| Crystal | Space group | Case | Theory | Remark | m$_e$* [m0] | expt. |
|---|---|---|---|---|---|---|
| InKO$_2$ | P6$_3$/mmc, hexagonal | - | MGGAC | - | 0.34 | - |
| Ba$_2$KCsSb$_2$ | P$\bar{6}$m2, hexagonal | 2 + 2 superlattice | r2SCAN meta-GGA | - | 0.32 | - |
| SrCsSb | P4/nmm, tetragonal | - | mBEEF | - | 0.27 | - |
| GdCsSe$_2$ | R$\bar{3}$m, rhombohedral | - | r2SCAN meta-GGA | - | 0.45 | - |
| CaNaSb | F$\bar{4}$3m, cubic | - | HSE06 hybrid DFT | - | 0.49 | - |
| zinc-blende BAs | - | - | DFT-LDA | - | 0.29 | - |
| InHg$_2$LiSe$_2$S$_2$ | P$\bar{4}$, tetragonal | 2 + 2 superlattice | DFT (PBEsol) | - | 0.10 | - |
| zinc-blende BP | F$\bar{4}$3m, cubic | - | DFT-LDA | - | 0.31 | electron mass 0.67 m_e (zincblende, 300 K) |
| LuHBr2 | P63/mmc | - | rev-vdW-DF2 | - | 0.75 | - |
| LiBS2 | I-42d | - | r2SCAN meta-GGA | - | 0.42 | - |
| AgYTe$_2$ | P$\bar{3}$m1, trigonal | - | TASK | - | 0.55 | - |
| PbFCl-type LaSeF | - | - | DFT (PBEsol) | - | 0.43 | - |
| Mg2RbCsSb2 | P4mm, no. 99 | - | r²SCAN+rVV10 | - | 0.30 | - |
| ScSeF | P4/nmm, tetragonal | - | TASK | - | 0.53 | - |
| Mg$_4$HgCdS$_2$Te$_3$Se | Cm, monoclinic | 2 + 2 superlattice | DFT (PBEsol) | - | 0.10 | - |
| GaInP$_2$ | P$\bar{4}$2$_1$m, tetragonal | 2 + 2 superlattice | DFT (PBEsol) | doubtful | 0.30 | GaInP2 (alloy, F-43m): electron mass 0.092 m_e (film, optically detected cyclotron resonance) |
| chalcopyrite MgSiP2 | I-42d | - | r²SCAN+D4 | - | 0.35 | - |
| Zn$_2$Mg$_2$S$_2$SeTe | Pm, monoclinic | 2 + 2 superlattice | DFT (PBEsol) | - | 0.18 | - |
| CdPb$_2$S$_3$ | Immm, orthorhombic | - | r2SCAN meta-GGA | doubtful | 0.26 | - |
| Na$_4$SiGeO$_6$ | Cm, monoclinic | 1 + 1 superlattice | r2SCAN meta-GGA | - | 0.46 | - |
| Ta$_2$LuYS$_8$ | P2/m, monoclinic | 1 + 1 superlattice | BEEF-vdW | - | 0.39 | - |
| Pb3SnS2Te2 | Cm | - | TM | - | 0.20 | - |
| RhSbS | P2$_1$3, cubic | - | DFT (PBEsol) | doubtful | 1.76 | - |
| CsAuSe | Cmcm | - | mTASK | - | 0.60 | - |
| In3Ga3P4As2 | C222 | 2 + 2 superlattice | DFT (PBEsol) | - | 0.05 | - |
| CdHgC2N4 | R-3m | 1 + 1 superlattice | HSE06 hybrid DFT | - | 0.61 | - |
| ZnCN$_2$ | R$\bar{3}$m, rhombohedral | - | r2SCAN meta-GGA | - | 0.67 | - |
| β-CuRbC$_2$ | - | - | DFT (PBEsol) | - | 0.47 | - |
| SnGeSe$_4$ | P222$_1$, orthorhombic | 2 + 2 superlattice | DFT (PBEsol) | - | 0.22 | - |
| CdZnCa$_2$P$_2$ | Cm, monoclinic | 1 + 1 superlattice | SCAN | - | 0.38 | - |
| MgSrBa$_2$S$_4$ | P2/m, monoclinic | - | r2SCAN meta-GGA | - | 0.46 | - |
| cubic perovskite ZrBaO$_3$ | - | - | MS-PBEl | - | 0.52 | - |